Comparing methods with experiment: C44

hexagonal close-packed Tm: lab: 28.2 GPa (ultrasonic velocities at room temperature) | calculated: RPBE 27.8 GPa; DFT (LDA) 31.8 GPa; DFT-r2SCAN 33 GPa
rock-salt RbF: lab: 9.65 GPa | calculated: PBE0 10.8 GPa; DFT-r2SCAN 9.2 GPa; DFT-PBEsol 10.47 GPa
rock-salt RbI: lab: 2.778 GPa; 2.79 GPa (NaCl type, single crystal, 298 K); 2.9 GPa (single crystal, 298 K, adiabatic); 2.78 GPa (cubic, single crystal, 300 K) | calculated: PBE0 3.1 GPa; DFT (LDA) 2.65 GPa; DFT-PBEsol 2.78 GPa
L12 FePd3: lab: 90 GPa (L12 ordered (Cu3Au type), 80 K) | calculated: DFT-r2SCAN 100 GPa; DFT-PBEsol 109.2 GPa; DFT-PBE 92.07 GPa
Be (P63/mmc): lab: 154.9 GPa (hcp, single crystal, 298 K, adiabatic); 166 GPa (single crystal); 166.2 GPa (hcp, single crystal, lowest temperature with data); 163 GPa (hexagonal, single crystal, 298 K, adiabatic) | calculated: DFT-PBE 165 GPa; DFT-r2SCAN 174 GPa; PBE0 182 GPa
alpha-Mg: lab: 16.4 GPa (hcp, single crystal) | calculated: DFT-r2SCAN 22.12 GPa; DFT-HSE06 22.2 GPa; DFT (LDA) 19.6 GPa
diamond-cubic Ge: lab: 67.1 GPa (at room temperature, by ultrasonic waves, on a single crystal); 68 GPa (diamond, 300 K); 67 GPa (diamond, single crystal); 68.3 GPa (single crystal, 300 K) | calculated: DFT-PBEsol 58.65 GPa; DFT-PBE 53.19 GPa; DFT (LDA) 66.33 GPa
rock-salt ZrN: lab: 138 GPa (rock salt) | calculated: DFT-r2SCAN 125.2 GPa; PBE0 130 GPa; DFT-PBE 119 GPa
AlSb (F-43m): lab: 41.6 GPa (cubic ZnS structure); 40.76 GPa (single crystal, 298 K); 41.5 GPa (single crystal, 298 K, adiabatic); 41.55 GPa (sphalerite, 300 K, ultrasonic wave propagation) | calculated: DFT-PBEsol 37.09 GPa; DFT (LDA) 39.13 GPa; DFT-r2SCAN 41.06 GPa
Se (P3121): lab: 14.9 GPa (hexagonal, single crystal, 300 K); 18.3 GPa (at room temperature, on a single crystal); 14.8 GPa (trigonal, single crystal, 298 K) | calculated: AM05 24.93 GPa; DFT-PBEsol 38.3 GPa; DFT (LDA) 49.4 GPa
hcp Tb (P63/mmc): lab: 21.4 GPa (single crystal, 295 K, ultrasonic pulse superposition) | calculated: DFT-PBE 22.6 GPa; DFT (LDA) 20.9 GPa; DFT-PBEsol 21.9 GPa
cubic PbTiO3: lab: 62 GPa (cubic paraelectric, 783 K) | calculated: DFT (LDA) 104 GPa; DFT-PBE 97.16 GPa; DFT-r2SCAN 108.8 GPa